Calculated properties

[DFT-HSE06] SbSeI (No. 62): calculated Eg = 1.99 eV; vs measured: band gap = 1.7 eV (powder, diffuse reflectance)
[DFT-r2SCAN] BeCaO2 (No. 152): enthalpy of formation = -3.06 eV/atom
[DFT-r2SCAN] Bi2Ag4O5 (No. 52): mass density = 8.48 g cm⁻³, decomposition energy ΔEd (compound minus competing phases) = 6 meV atom⁻¹, cohesive energy of the solid = 3.42 eV/atom
[DFT-PBEsol] La3Ge (No. 86), (130) face: γ_surf = 0.92 J m⁻²
[r2SCAN+U] CoNiLa2O6 (No. 14): maximum local moment m_max = 1.54 μB, saturation magnetization = 0.305 T, lowest energy among non-FM spin configurations, referenced to FM = 48 meV per magnetic atom
[DFT-r2SCAN] Ni7Co4Fe (No. 2): net magnetization = 1.28 μB/atom
[r2SCAN+U] FeZrSbO6 (P42nm): volume per atom = 11.7 A^3/atom
[r2SCAN+U] FeCuBi2O6 (No. 146): K0 = 120 GPa